DFT results

[r²SCAN+rVV10] barium silver selenide (Ba₂Ag₂Se₃) (C2/m): net magnetic moment μ = 0.0 μ_B/atom
[r²SCAN+rVV10] TeSe₅ (C2), (111) surface plane: E_surf = 0.3 J/m2
[HSE] potassium terbium sulfide (KTbS₂) (R3̄m) (remark: 4f levels left out): computed minimum direct energy gap = 3.91 eV
[r²SCAN] zirconium titanium carbide (ZrTiC₂) (R3̄m): net magnetic moment μ = 0.0 μ_B/atom
[r²SCAN] L12 Fe₃Ga, (221) surface plane: work function Φ = 4.3 eV
[r²SCAN] rock salt DySb (remark: 4f moments left out): net magnetic moment μ = 0.0 μ_B/atom; vs experiment: saturation moment per atom 5 μB (tetragonally distorted rocksalt, field-induced ferromagnetic, single crystal, 1.8 K, magnetisation)
[r²SCAN+rVV10] potassium lithium selenide (KLiSe) (P4/nmm): volume per atom = 24 A^3/atom; vs experiment: volume 24.62 Å³/atom (diffraction)
[r²SCAN] La-Y-Ag compound LaY₅Ag₄ (P4/mmm): shear modulus G = 27 GPa, Young's modulus = 69 GPa
[r²SCAN] strontium palladium silicide (SrPdSi) (P6₃/mmc): density ρ = 5.21 g/cm³, signed distance to the hull of all other phases (positive above) = 109 meV atom⁻¹, cohesive energy = 4.22 eV atom⁻¹, total density of states (TDOS) at EF = 0.97 per eV per atom
[r²SCAN+rVV10] calcium mercury zinc telluride (CaHg₂ZnTe₄) (I4̄): volume per atom = 35 A^3/atom
[r²SCAN+rVV10, against HSE06's band edges] CdIn₄As₄S (R3m), P interstitial (Pᵢ): donor ionization energy = 0.20 eV, acceptor energy level EA measured from the top of the valence band = 0.27 eV, depth ΔE of the deepest defect level from the closer of Ec and Ev = 0.20 eV
[r²SCAN] manganese iron germanide (Mn₃Fe₃Ge₂) (P6̄m2): net magnetic moment μ = 1.3 μ_B/atom
[r²SCAN] Li2ZnGeO4 (Pc): surface oxygen vacancy formation energy = 3.66 eV
[r²SCAN] yttrium boride (YB₄) (P4/mbm), Ga interstitial (Gaᵢ): effective volume of one added gallium atom = 13.8 Å³, total magnetic moment of the cell with one extra Ga atom relative to the pristine cell = 0.00 Bohr magnetons
[band alignment (HSE06, as a correction to r²SCAN+rVV10)] lead titanium oxide (PbTi₂O₆) (C2/m), (101̄) surface plane (remark: about 0.3 eV less on a face of like energy): lowest energy barrier for charge injection from rutile-phase TiO₂ with the HSE06 hybrid functional = -0.98 eV, electron barrier height Φe from rutile-phase TiO₂ at the lowest-energy face calculated with HSE06 = -0.98 eV
[r²SCAN] scandium copper nitride (Sc₃CuN) (Imma), (100) surface plane: E_surf = 1.7 J/m2